## GaV2C(11-20) slab in R3m, 8.7 Å thick film
DFT (PBEsol) results
work function: 3.7 eV

## SbPbF7 in P-1, substitutional In on the Pb site (In_{Pb}), site fraction 1/4
rVV10 results
ΔE_sub: 1.7 eV

## ScCoC2, (100) film, about 12 Å thick
HISS results
calculated band gap: 0.0 eV

## AlGa2N3 in Pm, substitutional In on the Al site (In_{Al}) (site 2 of 2), site fraction 1/8
HSE06 hybrid DFT results
calculated widest DOS gap near the Fermi level E_F: 3.453 eV
calculated occupied-unoccupied gap: 3.453 eV
measured: AlGa2N3 (alloy, P63mc): band gap = 4.09 eV (film, photoluminescence peak)

## Sc2Ag3Ga2 in C2/m, Hg substituting for Ga, 1 in 8
r2SCAN meta-GGA results
cell parameter a: 4.147 Å
unit cell dimension b: 19.13 Å
lattice constant c: 3.252 Å
mean dopant-site bond length (CN = 11): 2.907 Å
change in average atomic volume: 1.454 %

## AgPt3La4 in Pmm2
r2SCAN meta-GGA results
D(E) averaged from about 0.4 eV below to about 0.4 eV above E_F: 0.772 states/eV per atom

## TiSbSe4 in C2/m, two-dimensional (2D) nanosheet, N = 3 layers
r2SCAN+D3(BJ) results
remark: doubtful
energy of cleavage: 0.3 J m⁻²

## Fe3MnN4 in I-42m
PBEsol+DMFT results
largest screened d-shell local moment in the paramagnetic phase: 0.895 μ_B
largest equal-time local magnetic moment of any d shell: 2.128 μ_B

## Sc4SbS3 in P63/mmc, neutral Sb-on-Sc antisite (next to 3 S and 3 Sb), 48-atom cell
r2SCAN+D3(BJ)-ATM results
D(E) averaged from about 0.4 eV below to about 0.4 eV above E_F: 0.444 states/eV per atom

## Al5Co4V in P4/mmm
DFT (PBEsol) results
remark: without LO-TO splitting
ω_max(Γ): 417 cm⁻¹

## TaRbCs2S2Se2 in Fmm2
r2SCAN meta-GGA results
bulk modulus B_0: 15 GPa

## Ti2TaRh3 in P4/mmm, (110) surface, 4.1 Å film
r2SCAN meta-GGA results
work function: 4.2 eV

## NiLaO6I in P312
r2SCAN+rVV10 results
total magnetic moment per atom: 0.2 μ_B/atom

## Mg3Pt2Au in P4/mmm, neutral Mg-on-Au antisite, 54-atom cell, from the pure elements
DFT (PBEsol) results
E_form: 0.8 eV

## GaAlS2I2 in Pc
BEEF-vdW results
mean atomic volume: 33 Å³ per atom

## NiCoRu2(11-20) slab in P-6m2, 6.5 Å thick film
DFT (PBEsol) results
calculated band gap: 0.0 eV